Simulation summary

Q: What does HSEsol give for InBi [P4/nmm]?
A: The mean atomic volume is 29.4 A^3/atom.
In experiments on it, the volume is 29.88 Å³/atom (diffraction).

Q: What does r2SCAN+rVV10 give for RuNi4 [R-3m]?
A: The near-Fermi-level density of states (DOS, window half-width ≈ 0.2 eV) is 1.362 states/eV per atom, the spin polarisation in the vicinity of the Fermi level is -46.75 % and the largest atomic spin magnetic moment is 0.798 μB.

Task: estimate the r2SCAN meta-GGA result for BaSr2Ca3As6 [R32].
Answer: heat of formation -1.29 eV/atom

Task: estimate the r2SCAN meta-GGA result for In2GaN3 [P-3m1] (-0.75% uniaxial strain along [0001]).
Answer: a 3.201 Å, cell parameter along the c axis 7.797 Å, crystallographic density Dx 8.195 g/cm^3, nearest-neighbor distance averaged over all atoms 2.237 Å, shortest bond length from N to its first coordination sphere 2.180 Å and longest N bond length in the first coordination shell 2.309 Å

Q: What does DFT (PBEsol) give for TiVAl2 [I4/mmm]?
A: The near-Fermi-level density of states (DOS, window half-width ≈ 0.2 eV) is 0.698 states/eV per atom, the average band velocity magnitude at EF is 3.399 10⁵ m/s, the G_VRH is 66.12 GPa, the VRH Young's modulus is 170.7 GPa, the elastic modulus C11 is 168.7 GPa and the elastic modulus C12 is 135.9 GPa.

Task: estimate the HSE06+D3 result for SiSe2 [Ibam] (using the SiS2 cell parameters).
Answer: nearest-neighbor distance averaged over all atoms 2.256 Å and avg. NN distance at the Se site (2 neighbors) 2.256 Å

Q: What does r2SCAN meta-GGA give for Ba2Sr2P2O [I4/mmm]?
A: The mean atomic volume is 28.6 A^3/atom.

Q: What does DFT (PBEsol) give for Ni3S [Cmcm] ((001) in-plane biaxial strain of +3%)?
A: The mean atomic volume is 11.3 A^3/atom.

Q: What does r2SCAN meta-GGA give for CrPd2 [Fmmm]?
A: The magnetic moment is 0.00 μB/atom.

Q: What does HSE06 hybrid DFT give for orthorhombic BeSiN2 [Pna21]?
A: The calculated energy gap is 6.49 eV.

Q: What does DFT-LDA give for Fe6MnPdB4 [Amm2]?
A: The calculated energy gap is 0.00 eV.

Q: What does AM05 give for ordered GaP0.4As0.6 [Cm] (at 6 gigapascals)?
A: The calculated energy gap is 1.25 eV.
In experiments on GaP0.4As0.6 (alloy, F-43m) at ambient pressure, the band gap is 1.91 eV (300 K).

Q: What does optB88-vdW give for PtIr2Cu3 [P-6m2]?
A: The near-Fermi-level density of states (DOS, window half-width ≈ 0.2 eV) is 1.092 states/eV per atom.

Q: What does PET-OMAD-S (machine-learned potential) give for CuAl2Se4 [I-42m]?
A: The heat of formation is -0.60 eV/atom.

Q: What does MACE-MPA-0 (machine-learned potential) give for MgTi2C [P63/mmc]?
A: The elastic modulus C44 is 43.71 GPa and the νH is 0.312.

Task: estimate the optB86b-vdW result for Mg2BC2 [I4/mmm].
Answer: heat of formation 0.09 eV/atom

Task: estimate the DFT-LDA result for delafossite YCuO2 [R-3m] (-1% [11-20] uniaxial strain).
Answer: strain energy 0.784 meV per atom and uniaxial stress (tension positive) -1.599 GPa

Task: estimate the HSE06 hybrid DFT result for MnPb [P213].
Answer: near-Fermi-level density of states (DOS, window half-width ≈ 0.2 eV) 0.539 states/eV per atom, spin polarisation in the vicinity of the Fermi level -32.93 % and largest atomic spin magnetic moment 4.521 μB

Task: estimate the DFT-LDA result for CsCl-type PdIn ((111) in-plane biaxial strain of -2%).
Answer: mean atomic volume 16.5 A^3/atom

Task: estimate the MS1 result for YCuRh2C [P4/mmm].
Answer: mean atomic volume 14.2 A^3/atom

Q: What does BEEF-vdW give for Zr2AlB6 [R-3m]?
A: The heat of formation is -0.64 eV/atom.

Task: estimate the DFT-LDA result for BaCu2O2 [I41/amd].
Answer: calculated energy gap 1.34 eV

Q: What does rVV10 give for Ta2SnVS8 [Pmm2] (remark: without LO-TO splitting)?
A: The highest-frequency Γ mode without LO–TO splitting is 372 cm^-1.

Q: What does r2SCAN meta-GGA give for AgZn2AlSe4 [I-42m] (remark: without LO-TO splitting)?
A: The highest-frequency Γ mode without LO–TO splitting is 361 cm^-1.